DFT results

PBE+D3(BJ) run on orthorhombic AgInBi in Imm2, ε_[010] = +1%, uniaxial finished: volume per atom = 24.4 Å³/atom
r²SCAN run on rhombohedral Pd3Cu3Sn2 in R-3m finished: volume per atom = 15.1 Å³/atom
PET-MAD-S 1.6 (machine-learned potential) run on 15R-zinc monosulfide in R3m finished: volume per atom = 19.6 Å³/atom; vs measured: volume 19.85 Å³/atom (15-layer polytype, diffraction)
GFN1-xTB (tight binding) run on trigonal WZrS3Se in P3m1 (remark: doubtful: it relaxed to a cell whose proportions differ from the given one's by over 8%) finished: volume per atom = 19.6 Å³/atom